DFT results

At the DFT (r2SCAN) level, Cu4 Dy3 Sn4 [Immm, orthorhombic] shows a V/N of 20.4 Å^3/atom.
Measurements on Ge2 Pt1 (Pnnm) find a volume of 17.39 Å³/atom (diffraction). At the DFT (r2SCAN) level, Ge2 Pt1 [P2₁/c, monoclinic] shows a V/N of 18.4 Å^3/atom.
According to DFT (r2SCAN), Ag4 In1 Y5 [P4/mmm, tetragonal] has a V/N of 24.4 Å^3/atom.
At the DFT (r2SCAN) level, Si2 Y3 Zn9 [Immm, orthorhombic] shows a V/N of 17.3 Å^3/atom.
According to r2SCAN+rVV10, Cl2 Er1 I1 [C2/m, monoclinic] has a V/N of 33.3 Å^3/atom.
According to DFT (r2SCAN), La1 Pd1 Y1 [P2₁/c, monoclinic] has a V/N of 28.6 Å^3/atom.
At the DFT (r2SCAN) level, B1 Ir3 Mg1 [R3̄m, rhombohedral] shows a V/N of 13.8 Å^3/atom.
At the DFT (r2SCAN) level, Ga3 Ni1 Sn2 Y3 [P6̄2m, hexagonal] shows a V/N of 21.6 Å^3/atom.
At the DFT (r2SCAN) level, Li1 Pt4 Si3 Sr2 [P4̄m2, tetragonal] shows a V/N of 18.3 Å^3/atom.
At the DFT (r2SCAN) level, In5 La6 Sn1 [Immm, orthorhombic] shows a V/N of 30.9 Å^3/atom.
In experiments on Cu1 Ti1 (P4/mmm), the volume is 14.08 Å³/atom (diffraction). According to DFT (r2SCAN), Cu1 Ti1 [P4mm, tetragonal] has a V/N of 14.2 Å^3/atom.
According to r2SCAN+rVV10, Au1 O2 Rb5 [Cmcm, orthorhombic] has a V/N of 31.0 Å^3/atom.
At the DFT (r2SCAN) level, La2AuAl6Ge4 [R-3m] shows a V/N of 21.4 Å^3/atom.
At the r2SCAN+rVV10 level, Ce1 Cs4 La3 Te8 [R3̄m, rhombohedral] shows a V/N of 42.7 Å^3/atom.
According to r2SCAN+U+rVV10, C10H12Cl6FeO8Ru2 [P21/c] has a V/N of 13.6 Å^3/atom.
According to DFT (r2SCAN), Al3 Fe8 [R3̄m, rhombohedral] has a V/N of 12.2 Å^3/atom.